First-principles data

Crystal	Space group	Case	Functional	Remark	Result	observed
tetragonal AsLa₂N₂	#139	P = 2 GPa	r2SCAN meta-GGA	-	a 3.956 Å; lattice constant c 13.51 Å; theoretical density 5.979 g/cc; ⟨dNN⟩ 2.591 Å; ⟨d⟩ from the La site to its 4 NNs 2.367 Å	-
scheelite lanthanum niobate	-	P = 6 GPa	GGA-PBE	-	a 5.361 Å; lattice constant c 11.46 Å; theoretical density 5.967 g/cc; ⟨dNN⟩ 1.970 Å; d_min(La–first shell) 2.474 Å; longest La–neighbour distance in the first coordination sphere 2.481 Å	LaNbO4 (monoclinic, C2/c) at ambient pressure: density = 5.906 g/cm³ (powder, X-ray density, XRD unit cell)
orthorhombic GeNi₃Si₂	#25	+2% biaxial strain parallel to (001)	GGA-PBE	-	a 3.237 Å; b 3.323 Å; lattice constant c 14.13 Å; theoretical density 6.661 g/cc; ⟨dNN⟩ 2.326 Å; d_min(Ni–first shell) 2.292 Å	-
rhombohedral Co₃Li₄O₈W	#166	-	PBE+U	-	a 6.059 Å; lattice constant c 14.56 Å	-
tetragonal AgKN₂Pb	#115	-	GGA-PBE	doubtful	a 4.298 Å; lattice constant c 6.309 Å	-
orthorhombic Ba₃O₉Ti₂Zr	#25	-	r2SCAN meta-GGA	-	a 4.077 Å; b 12.10 Å; lattice constant c 4.159 Å; theoretical density 6.012 g/cc; ⟨dNN⟩ 2.124 Å; d_min(O–first shell) 1.830 Å	-
monoclinic Ga₃In₃PSb₅	#8	-	GGA-PBE	-	a 14.76 Å; b 4.459 Å; lattice constant c 12.64 Å; theoretical density 5.263 g/cc; ⟨dNN⟩ 2.642 Å; lattice parameter β (conventional cell) 115.2 °	-
Fe6Co6PtNi	P4mm	-	GGA-PBE	-	a 2.853 Å; lattice constant c 20.29 Å; theoretical density 9.477 g/cc; ⟨dNN⟩ 2.455 Å; d_min(Ni–first shell) 2.467 Å; longest Ni–neighbour distance in the first coordination sphere 2.475 Å	-
monoclinic Ag (silver)	#12	+1.2% biaxial strain parallel to (001)	GGA-PBE	-	a 4.162 Å; b 4.219 Å; lattice constant c 2.901 Å; theoretical density 10.01 g/cc; ⟨dNN⟩ 2.901 Å; d_min(Ag–first shell) 2.901 Å	unstrained Ag (cubic, Fm-3m): density = 10.49 g/cm³
tetragonal InSe₂Tl	#140	+0.75% biaxial strain parallel to (001)	DFT-LDA	-	a 7.615 Å; lattice constant c 6.892 Å; theoretical density 7.930 g/cc; ⟨dNN⟩ 2.855 Å; d_min(In–first shell) 3.249 Å; longest In–neighbour distance in the first coordination sphere 3.807 Å	unstrained InSe2Tl (I4/mcm): a = 8.075 Å; unstrained InSe2Tl (tetragonal, I4/mcm): density = 7.18 g/cm³ (single crystal, 293 K)
monoclinic CdF₆FeMg	#15	-	PBE+U	-	a 5.335 Å; b 9.366 Å; lattice constant c 9.592 Å; lattice parameter β (conventional cell) 90.30 °	-
monoclinic PbSnF₄ (lead tin fluoride)	#4	-	GGA-PBE	-	a 5.293 Å; b 5.306 Å; lattice constant c 8.252 Å; theoretical density 5.760 g/cc; lattice parameter β (conventional cell) 90.95 °	PbSnF4 (tetragonal, P4/nmm): density = 6.57 g/cm³ (X-ray density)